Benchmark for C5H8N4O3 (P21)

Volume: measured: 9.63 Å³/atom (295 K, diffraction) | calculated: r²SCAN+rVV10 8.88 Å³/atom